First-principles data

With DFT (r2SCAN), we obtain for MgAl2Si2 (space group P-3m1) a cell volume per atom of 19.1 A^3/atom.

With DFT (r2SCAN), we obtain for BeAcH5 (space group R-3c) a cell volume per atom of 9.8 A^3/atom.

With r2SCAN+U, we obtain for CoAlPaO6 (space group P312) a cell volume per atom of 10.8 A^3/atom.

With r2SCAN+rVV10, we obtain for Ba2EuI6 (space group P-62m) a cell volume per atom of 39.3 A^3/atom.

Calculations on Fe13Pr6As (space group I4/mcm) with DFT (r2SCAN) yield a cell volume per atom of 19.1 A^3/atom.

Calculations on NpBa4N5 (space group I4) with DFT (r2SCAN) yield a cell volume per atom of 20.4 A^3/atom.

Calculations on Zn3IrSc6 (space group P2_1/m) with DFT (r2SCAN) yield a cell volume per atom of 19.2 A^3/atom.

With DFT (r2SCAN), we obtain for LaAu11Sn (space group C2/m) a cell volume per atom of 19.8 A^3/atom.

With DFT (r2SCAN), we obtain for Ca2LaMg (space group P4mm) a cell volume per atom of 37.2 A^3/atom.

With r2SCAN+U, we obtain for V2TiMnO6 (space group P1) a cell volume per atom of 10.5 A^3/atom.

With DFT (r2SCAN), we obtain for Ag7Mg12Ba2 (space group P-6) a cell volume per atom of 23.0 A^3/atom.

Calculations on Zr2Hf3Sc (space group P-62m) with DFT (r2SCAN) yield a cell volume per atom of 22.9 A^3/atom.

Calculations on ErIG (Fe5Er3O12) with r2SCAN+U yield a cell volume per atom of 11.7 A^3/atom.

Calculations on PaOSeI (space group R3m) with r2SCAN+rVV10 yield a cell volume per atom of 24.3 A^3/atom.

With r2SCAN+rVV10, we obtain for OsRb2O2Br4 (space group I4/mmm) a cell volume per atom of 28.2 A^3/atom.

Calculations on In4Ni2Dy5 (space group Pbam) with DFT (r2SCAN) yield a cell volume per atom of 23.0 A^3/atom.

With DFT (r2SCAN), we obtain for TbHSe (space group P-6m2) a cell volume per atom of 16.8 A^3/atom.

With r2SCAN+rVV10, we obtain for SnZrCl6 (space group P-31c) a cell volume per atom of 29.3 A^3/atom.

Calculations on RbH3Se2O6 (space group P2_12_12_1) with DFT (r2SCAN) yield a cell volume per atom of 13.8 A^3/atom. Experiment gives RbH3Se2O6 (P212121) a volume of 13.74 Å³/atom (diffraction).

Calculations on Sn2AlCa (space group I4/mmm) with DFT (r2SCAN) yield a cell volume per atom of 26.3 A^3/atom.

With DFT (r2SCAN), we obtain for Sr2Ga7Al (space group P-4m2) a cell volume per atom of 21.0 A^3/atom.

With DFT (r2SCAN), we obtain for NiMgLa (space group P-62m) a cell volume per atom of 22.2 A^3/atom.

With DFT (r2SCAN), we obtain for PtY6As2S3 (space group C2/m) a cell volume per atom of 23.0 A^3/atom.

Calculations on CsKPbCl4 (space group I4mm) with r2SCAN+rVV10 yield a cell volume per atom of 36.6 A^3/atom.